{"compound": "CsNaZnO2", "space_group": "C2/c", "method": "r²SCAN", "net moment [μB/atom]": 0.00}
{"compound": "MnCr2SbTe2", "space_group": "P-3m1, No. 164", "method": "r²SCAN", "net moment [μB/atom]": 2.00}
{"compound": "NaLaO2", "space_group": "I41/amd", "method": "DD-r2SCANH with spin-orbit coupling", "excess of the least direct gap over the band gap by DD-r2SCANH [eV]": 0.00}
{"compound": "Cu2CrO4", "space_group": "I4_1/amd, No. 141", "method": "GGA-PBE", "net moment [μB/atom]": 0.00}
{"compound": "Ti2TaCo6Ge3", "space_group": "Immm, No. 71", "method": "r²SCAN", "density [g/cm³]": 9.39, "energy above competing phases [meV/atom]": 35, "cohesive energy [eV/atom]": 5.20, "states at Fermi level [per eV per atom]": 0.13}
{"compound": "CaGe3Se4", "space_group": "Pm, No. 6", "method": "r²SCAN", "mass that the first step gives off as Se [%]": 41.3}
{"compound": "Ba2FeSbO6", "space_group": "Cmmm, No. 65", "system": "element: Fe", "method": "r²SCAN", "range of the isomer shifts of ⁵⁷Fe's sites [mm/s]": 0.00, "quadrupole splitting of ⁵⁷Fe [mm/s]": 1.18}
{"compound": "Ba2FeF6", "space_group": "I4/mmm, No. 139", "method": "r2SCAN+U", "calculated least direct gap [eV]": 3.64}
{"compound": "PbSeO3", "space_group": "P2_1/m, No. 11", "method": "r²SCAN", "volume [Å³/atom]": 16.0, "observed": "volume 15.93 Å³/atom (diffraction)"}
{"compound": "Na4SnO4", "space_group": "P-42_1c, No. 114", "method": "r²SCAN", "calculated least direct gap [eV]": 2.68}
{"compound": "Lu2Co17", "space_group": "R-3m, No. 166", "method": "r²SCAN", "net moment [μB/atom]": 1.51, "observed": "Lu2Co17 (P63/mmc): saturation moment per atom 1.42 μB (spontaneous moment per formula unit)"}
{"compound": "CrTaV2O6", "space_group": "R3", "method": "HSE", "largest atomic moment [μB]": 2.43, "magnetisation [T]": 0.00, "lead of parallel spins over the best other order [meV per magnetic atom]": -112}
{"compound": "AlHfTaO6", "space_group": "P42nm", "method": "GGA-PBE", "volume [Å³/atom]": 11.3}
{"compound": "PbTa2O6", "space_group": "P-31m", "method": "GGA-PBE", "net moment [μB/atom]": 0.00}
{"compound": "EuAu2P2", "space_group": "I4/mmm, No. 139", "method": "r²SCAN", "net moment [μB/atom]": 0.00}
{"compound": "BaTl", "space_group": "I4/mmm, No. 139", "method": "r²SCAN", "energy of formation [eV/atom]": -0.53}
{"compound": "CaFeN2", "space_group": "I-42d, No. 122", "method": "GGA-PBE", "volume [Å³/atom]": 12.4}
{"compound": "V5F12", "space_group": "P2, No. 3", "system": "transition: Curie", "method": "r2SCAN+U fit to orders, Monte Carlo", "Curie temperature by the fit to orders [K]": 138}
{"compound": "Lu2O2Se", "space_group": "P-3m1, No. 164", "method": "r2SCAN+rVV10", "volume [Å³/atom]": 16.2}
{"compound": "CrVO3", "space_group": "R-3", "system": "double counting: following, kelvin: 600", "method": "PBEsol+DMFT at 600 K", "magnetic ions' share of the states at the poorer edge of that gap [%]": 83}
{"compound": "UWCN", "space_group": "Pnma, No. 62", "method": "r²SCAN", "remark": "the magnetic order is undecided", "largest atomic moment [μB]": 1.09, "magnetisation [T]": 0.00, "size of the spin polarisation at Fermi level [%]": 0.0, "lead of parallel spins over the best other order [meV per magnetic atom]": -2}
{"compound": "SbF3", "space_group": "Pm-3m, No. 221", "method": "r2SCAN+rVV10", "density [g/cm³]": 3.52, "cohesive energy [eV/atom]": 3.67, "observed": "SbF3 (Ama2): density 4.4 g/cm³ (298 K), cohesive energy 3.66 eV per atom (heats of formation)"}
{"compound": "RbTlSe2", "space_group": "I4/mcm, No. 140", "method": "HSEsol", "energy of formation [eV/atom]": -0.75}
{"compound": "GdMoB3", "space_group": "P21/m", "method": "GGA-PBE", "calculated band gap [eV]": 0.00}